First-principles data

[DFT (LDA)] cubic Ag₄PbBi (space group F-43m): average volume per atom = 20.4 Å^3/atom
[DFT-r2SCAN] rhombohedral Gd₂Rh₃Al (space group R-3m): average volume per atom = 18.0 Å^3/atom
[TM] L12 PtNi₃, under biaxial strain of +2% in the (111) plane: average volume per atom = 12.0 Å^3/atom
[DFT-PBEsol] Pt3Ir2Co5 (space group P3m1), +2.25% biaxial strain in the (0001) plane: average volume per atom = 13.2 Å^3/atom
[PET-OMat-S (machine-learned potential)] CdHgSSe (space group Ima2): average volume per atom = 28.4 Å^3/atom
[PET-OMAD-S (machine-learned potential)] rhombohedral Ba₂BiTaO₆, at a pressure of 6 GPa: average volume per atom = 14.9 Å^3/atom
[MACE-MPA-0 (machine-learned potential)] BaSr2ZnSb2O (space group I4mm): average volume per atom = 32.6 Å^3/atom
[EAM (force field)] β-nickel monoaluminide: average volume per atom = 11.4 Å^3/atom [experiment: volume = 11.96 Å³/atom (diffraction)]